Crystal; Space group; Theory; Result; experimental value
Pb5S2I6; C2/m; r²SCAN+rVV10; energy of formation -0.72 eV per atom; -
PbCu2S2; I4/mmm; DFT (r2SCAN); net moment 0.00 μB per atom; -
Br3Tc; P-62m; r²SCAN+rVV10; energy of formation -0.49 eV per atom; -
B3Be3Cu4S10; C2; DFT-PBE; "shear modulus 54 GPa; Young's modulus 137 GPa"; -
BaK2O5W; P4/n; DFT-PBE; energy of formation -2.24 eV per atom; -
BiIO; R-3m; r²SCAN+rVV10; volume 25.4 Å³ per atom; BiIO (P4/nmm): volume 24.34 Å³/atom (295 K, diffraction)
Fe3IrY2; R-3m; DFT (r2SCAN); net moment 1.12 μB per atom; -
AgPdVO4; Fdd2; r²SCAN+U; "density 6.07 g/cm³; energy above competing phases 68 meV/atom"; -